DFT results

| Formula | Space group | Case | measured | Theory | Remark | Bulk modulus [GPa] |
|---|---|---|---|---|---|---|
| Ta4AlC3 | P63/mmc | - | bulk modulus 261 GPa (high-pressure X-ray diffraction) | HSEsol | - | 267 |
| triclinic CuWO4 | - | - | bulk modulus 139 GPa (triclinic cuproscheelite, high-pressure powder x-ray diffraction) | HSE06+D3, Reuss's bound, as under hydrostatic pressure | - | 103 |
| dolomite CaMg(CO3)2 | R-3 | on the r2SCAN structure | bulk modulus 94 GPa (dolomite) | RPA | Reuss's bound; only a stand-in for this quantity | 96 |
| NaCl-type YS | - | - | bulk modulus 96.9 GPa (single crystal, sound velocity at 30 MHz) | HSE06+D3 | - | 112 |
| hexagonal close-packed Ru | - | - | bulk modulus 320.8 GPa (300 K) | HSE | - | 368 |
| xenotime TmPO4 | - | - | bulk modulus 144 GPa (zircon, 300 K, high-pressure XRD) | BEEF-vdW | - | 140 |
| neighborite (NaMgF3) | - | - | bulk modulus 75.7 GPa (orthorhombic perovskite, single crystal, 298 K, adiabatic) | r2SCAN+D3 | - | 81 |
| Ni3Sn4 | C2/m | - | - | RPBE | - | 90 |